First-principles data

- PbSnSSe (Pmm2, #25): MACE-MPA-0 (machine-learned potential) mean atomic volume 28 Å3/atom
- beryllium yttrium niobium germanide Be2YNbGe2 (P-3m1, #164): PET-OMAD-S (machine-learned potential) mean atomic volume 15 Å3/atom
- Cd3ZnTeSSe2 (Pm), 2 + 2 superlattice: PBEsol mean atomic volume 27 Å3/atom
- aluminum indium gallium antimonide AlInGa2Sb4 (P3m1, #156), 2/2 SL: PBEsol mean atomic volume 30 Å3/atom
- In2AlGaAs2P2 (Pmm2), 1 + 1 superlattice: SevenNet-0 (machine-learned potential) mean atomic volume 25 Å3/atom
- WVSe2Te2 (P3m1, #156): vdW-DF-C09 mean atomic volume 22 Å3/atom
- NaCl-type MgSe: SevenNet-l3i5 (machine-learned potential) mean atomic volume 21 Å3/atom
- tin germanide SnGe (R-3m, #166): GFN1-xTB (tight binding) mean atomic volume 29 Å3/atom
- rock-salt NaCl (Fm-3m): PBEsol mean atomic volume 22 Å3/atom; vs expt.: volume = 22.43 Å³/atom (diffraction)
- HfTiSe2TeS (P3m1, #156), 2/2 SL: r2SCAN+D3(BJ) mean atomic volume 24 Å3/atom
- Zr2CoP (P21/m): PBE mean atomic volume 17 Å3/atom
- LaThZn4 (Pmma), 2 + 2 superlattice: r2SCAN mean atomic volume 22 Å3/atom
- CoCuAs2P2 (P1, #1), 4/4 SL: PBE mean atomic volume 16 Å3/atom
- lanthanum yttrium rhodium arsenide LaYRh2As2 (Imm2, #44), 1/1 SL: PBEsol mean atomic volume 20 Å3/atom
- Ge2SnSiO8 (P1, #1), 1/1 SL: RPBE mean atomic volume 17 Å3/atom
- iron boride FeB (Pnma, #62): PBEsol mean atomic volume 8 Å3/atom; vs expt.: volume = 8.23 Å³/atom (300 K, diffraction)
- CsCl-type MgLi: PBE+D4 mean atomic volume 20 Å3/atom
- TiWSe4 (P-6m2): r2SCAN+D3(BJ) mean atomic volume 21 Å3/atom
- BaSrMoWO6 (P4/mmm, #123), 2/2 SL: PBEsol mean atomic volume 13 Å3/atom
- CsRbSn2Br6 (P4/mmm), 2 + 2 superlattice: LDA mean atomic volume 37 Å3/atom
- Cd3ZnS2TeSe (Pm), 3 + 3 superlattice: PET-MAD-S 1.6 (machine-learned potential) mean atomic volume 27 Å3/atom
- FeW intermetallic (Pm-3m, #221), 1/1 SL: EAM (force field) mean atomic volume 14 Å3/atom
- indium aluminum gallium antimonide In4AlGaSb6 (P3m1, #156), 2/2 SL: PET-OMat-S (machine-learned potential) mean atomic volume 34 Å3/atom
- Zn4P2IBr (P3m1, #156), 2/2 SL: PBE+D3(BJ) mean atomic volume 24 Å3/atom